Simulation summary

Task: estimate the r2SCAN result for 2H-copper aluminum oxide (P6₃/mmc) (temperature: 300, grain: 20).
Answer: Tr(κ_L)/3 of the isotopically pure material at room temperature (BTE, r2SCAN functional) 64.85 W/(m·K), mean phonon Γ/ω at room temperature (r2SCAN BTE) 1.4 %, fractional contribution of intermode tunnelling to κ_ph at room temperature from the phonon Boltzmann equation in r2SCAN 0.0 % and four-phonon contribution to the total scattering rate of heat-carrying phonons at room temperature (BTE, r2SCAN) 7 %

Task: estimate the r²SCAN+rVV10 result for Bi1 Ca1 K1 (P4/nmm).
Answer: net magnetization 0.00 Bohr magnetons per atom

Task: estimate the r2SCAN result for H8 Tc1 Zr3 (Pm-3m).
Answer: net magnetization 0.00 Bohr magnetons per atom

Q: What does Boltzmann equation in PET-MAD, on a structure that the potential relaxed and DFT didn't give for Ag1 Cs4 Ga1 Te4 (I222) (temperature: 300)?
A: The off-diagonal share of the lattice thermal conductivity at room temperature in an MLIP-based BTE calculation is 19 %, the 4ph share of the total scattering rate of heat-carrying phonons at room temperature (phonon BTE with an ML potential) is 10 % and the phonon mean-free-path at a normalised accumulated thermal conductivity of 0.5 at room temperature (Peierls–Boltzmann equation, ML interatomic potential) is 11.5 nm.

Q: What does r2SCAN give for phosphorus pentoxide (P₄O₁₀) (R3c)?
A: The mean atomic volume is 17.3 A^3/atom.
In experiments on it, the volume is 14.48 Å³/atom (diffraction).

Task: estimate the r2SCAN result for Al3 Be1 Sc1 Zr1 (R-3m).
Answer: ρ_calc 3.75 g/cm^3, energy relative to the most stable decomposition products 34 meV/atom, cohesive energy per atom 4.52 eV/atom and electronic density of states at the Fermi level N(E_F) 0.65 per eV per atom

Task: estimate the DD-r²SCANH with spin-orbit coupling result for Au1 I4 Na1 O12 (P1).
Answer: computed energy gap 4.50 eV
Experimentally, it has a band gap of 2.6 eV.

Task: estimate the r²SCAN+rVV10 result for As1 S1 Sb2 Th2 (Pmma).
Answer: ρ_calc 8.77 g/cm^3, energy relative to the most stable decomposition products -12 meV/atom, cohesive energy per atom 5.48 eV/atom and electronic density of states at the Fermi level N(E_F) 0.25 per eV per atom

Q: What does G0W0@r²SCAN give for As2 Ca1 Mg2 (P-3m1)?
A: The minimum over k of E_c(k) − E_v(k) in r2SCAN-based G0W0 is 2.91 eV and the r2SCAN-based G0W0 direct–fundamental gap difference is 0.44 eV.

Q: What does HSE06 give for defect chalcopyrite zinc aluminum telluride?
A: The computed smallest direct band-gap energy E_g,dir is 2.57 eV.

Q: What does rev-vdW-DF2 give for scheelite-type sodium pertechnetate?
A: The ρ_calc is 3.69 g/cm^3 and the energy relative to the most stable decomposition products is -142 meV/atom.

Q: What does r2SCAN give for Hf1 Ir6 Ti1 (P4/mmm)?
A: The net magnetization is 0.00 Bohr magnetons per atom.

Q: What does r2SCAN give for Sc3Hf3OsSb2 (P-62m) (remark: the magnetic order is undecided)?
A: The net magnetization is 0.17 Bohr magnetons per atom.

Task: estimate the r2SCAN result for Al7 Hf6 (R-3m).
Answer: ρ_calc 8.86 g/cm^3, energy relative to the most stable decomposition products -12 meV/atom, cohesive energy per atom 5.36 eV/atom and electronic density of states at the Fermi level N(E_F) 0.39 per eV per atom

Q: What does r²SCAN+rVV10 give for PdTeSe (P3m1)?
A: The mean atomic volume is 22.0 A^3/atom.

Task: estimate the r2SCAN result for PtAu (P4/nmm).
Answer: formation enthalpy 0.03 eV/atom